First-principles data

With r2SCAN+rVV10, we obtain for the (121) surface of Cu₄GeP₈ (space group No. 88) a vacuum work function of 5.16 eV. Calculations on the (101) surface of Rh₂Sc₃Y₂ (space group No. 12) with GGA-PBEsol yield a vacuum work function of 3.41 eV. With r²SCAN, we obtain for the (112) surface of PtSc₂ (space group No. 62) a vacuum work function of 3.52 eV. Calculations on the (001) surface of AlCoV (space group No. 63) with r²SCAN yield a vacuum work function of 4.64 eV. With r²SCAN, we obtain for the (213̄0) surface of GeN₃Y₄ (space group No. 194) a vacuum work function of 2.27 eV. Calculations on the (211) surface of Pb₂Pt (space group No. 140) with r2SCAN+rVV10 yield a vacuum work function of 4.07 eV. With r2SCAN+rVV10, we obtain for the (100) surface of full-Heusler GaRu₂Ta a vacuum work function of 3.67 eV. With r²SCAN, we obtain for the (103) surface of La3BiO2 (space group I4/mmm) a vacuum work function of 2.60 eV. Calculations on the (116) surface of Mo₂Nb₃Ru (space group No. 123) with r²SCAN yield a vacuum work function of 3.83 eV. With GGA-PBEsol, we obtain for the (111) surface of CrCuO₄ (space group No. 63) a vacuum work function of 6.90 eV. With r²SCAN, we obtain for the (101̄4) surface of Fe₃Si₂V (space group No. 164) a vacuum work function of 4.67 eV. With GGA-PBEsol, we obtain for the (10-11) surface of La6Ir2Pt (space group P-31m) a vacuum work function of 2.76 eV. With r²SCAN, we obtain for the (112) surface of Ga₂NTi₆ (space group No. 123) a vacuum work function of 4.37 eV. With r²SCAN, we obtain for the (001) surface of AuCu II a vacuum work function of 4.90 eV. With r²SCAN, we obtain for the (114) surface of Co₄Mn₃Si (space group No. 139) a vacuum work function of 4.50 eV. With r2SCAN+rVV10, we obtain for the (100) surface of B₄Ru (space group No. 59) a vacuum work function of 5.09 eV. With r²SCAN, we obtain for the (001) surface of fcc Sc a vacuum work function of 2.83 eV. Measurements on Sc (P63/mmc) find a work function of 3.5 eV. With r²SCAN, we obtain for the (101) surface of NbOsTi (space group No. 63) a vacuum work function of 3.88 eV. Calculations on the (010) surface of Au₇Rb₃ (space group No. 65) with r²SCAN yield a vacuum work function of 3.42 eV. Calculations on the (0001) surface of La₂O (space group No. 166) with r²SCAN yield a vacuum work function of 3.36 eV. Calculations on the (112̄0) surface of Ta₂W₅ (space group No. 166) with r²SCAN yield a vacuum work function of 4.81 eV. Calculations on the (111) surface of BNNiY (space group No. 129) (no spin) with r2SCAN+rVV10 yield a vacuum work function of 3.15 eV. Calculations on the (100) surface of Hf3Zr2Al2Si2 (space group P21/c) with r²SCAN yield a vacuum work function of 4.68 eV. Calculations on the (102̄) surface of Magnéli phase O₉V₅ with r2SCAN+rVV10 yield a vacuum work function of 4.97 eV. With r²SCAN, we obtain for the (100) surface of Ti5NbC4 (space group C2/m) a vacuum work function of 3.55 eV. With r²SCAN, we obtain for the (114) surface of AlCo₂Lu₂ (space group No. 71) a vacuum work function of 3.46 eV. Calculations on the (001) surface of Ge₂NiZr₂ (space group No. 12) (no spin) with LDA yield a vacuum work function of 4.75 eV. Calculations on the (100) surface of AcTe (space group No. 225) with LDA yield a vacuum work function of 2.85 eV. With r²SCAN, we obtain for the (111) surface of Pd₆YZr (space group No. 123) a vacuum work function of 4.07 eV. With GGA-PBEsol, we obtain for the (001) surface of BW₂ (space group No. 140) a vacuum work function of 5.09 eV. Calculations on the (001) surface of AgAu₅Ga (space group No. 123) with r²SCAN yield a vacuum work function of 4.71 eV. Calculations on the (10-10) surface of Cu3Si (space group P63/mmc) with r²SCAN yield a vacuum work function of 4.56 eV.